formula & symmetry & system & theory & atomic volume [Å^3/atom] & lab value \\
\hline
strontium iridium rhodium oxide SrIrRhO6 & P312, No. 149 & - & MACE-MPA-0 (machine-learned potential) & 14.5 & - \\
SrCaNI & P-6m2, No. 187 & - & DFT (PBEsol) & 24.1 & - \\
Al5As3Se3 & Pmm2, No. 25 & - & DFT (PBEsol) & 23.8 & - \\
Ta3ZrC4 & Pmmm & - & HSE06 hybrid DFT & 11.4 & - \\
LaGa4 & I4/mmm & - & DFT-LDA & 19.5 & - \\
SnZn4Se5 & Imm2 & +1% biaxial strain in the (001) plane & PET-OMat-S (machine-learned potential) & 26.3 & - \\
Zn4O3S & I-42m, No. 121 & - & r2SCAN+D3(BJ) & 13.3 & - \\
zirconium sulfide ZrS3 & P21/m, No. 11 & biaxial ε_∥ = -3.6%, (001) plane & DFT-LDA & 18.5 & - \\
NbPd2Al & P4/mmm & at 6 GPa & HISS & 14.5 & - \\
indium tin sulfide In2SnS & I-42d, No. 122 & biaxial ε_∥ = +1.5%, (001) plane & PET-OMat-S (machine-learned potential) & 32.7 & - \\
Sr-Mg-Pt-Al compound SrMgPt2Al & I-4m2, No. 119 & - & HSE06 hybrid DFT & 20.7 & - \\
Ga4Se3S2 & C2/m, No. 12 & - & r2SCAN+D3(BJ) & 19.9 & - \\
scandium cobalt carbide ScCoC2 & Amm2, No. 38 & - & optB88-vdW & 10.5 & - \\
Be2Zn3CdSe2Te4 & C2 & -2% uniaxial strain along [100] & DFT (PBEsol) & 24.7 & - \\
copper sulfide CuS & F-43m, No. 216 & - & SCAN+rVV10 & 16.9 & CuS (P63/mmc): volume 16.96 Å³/atom (295 K, diffraction) \\
Sc-Ru-In compound Sc2RuIn & P4/mmm, No. 123 & at a pressure of 1.5 GPa & AM05 & 18.6 & Sc2RuIn (P4/mmm) at ambient pressure: volume 19.23 Å³/atom (293 K, diffraction) \\
Zn2GaNO2 & Cmc21 & - & DFT (PBEsol) & 11.7 & - \\
zinc lead selenide ZnPb2Se3 & P-3m1, No. 164 & - & vdW-DF-C09 & 25.4 & - \\
fct FePt & - & - & HISS & 14.7 & volume 13.70 Å³/atom (diffraction) \\
Zn2SiO4 phase III & - & biaxial ε_∥ = -0.5%, (010) plane & rigid-ion Morse (force field) & 12.1 & unstrained Zn2SiO4 (R-3): volume 12.42 Å³/atom (diffraction) \\
ScAlCO & P63mc, No. 186 & uniaxial strain ∥ [1-100]: +0.8% & DFT (PBEsol) & 11.6 & unstrained ScAlCO (R-3m): volume 11.55 Å³/atom (293 K, diffraction) \\
potassium yttrium lutetium fluoride KYLuF7 & Amm2, No. 38 & - & r2SCAN meta-GGA & 16.5 & - \\
calcium niobium oxide CaNb2O6 & C2/m, No. 12 & - & HSE06 hybrid DFT & 13.8 & CaNb2O6 (Pbcn): volume 12.41 Å³/atom (diffraction) \\
Sr-Ga compound SrGa3 & R-3m, No. 166 & - & BEEF-vdW & 24.8 & - \\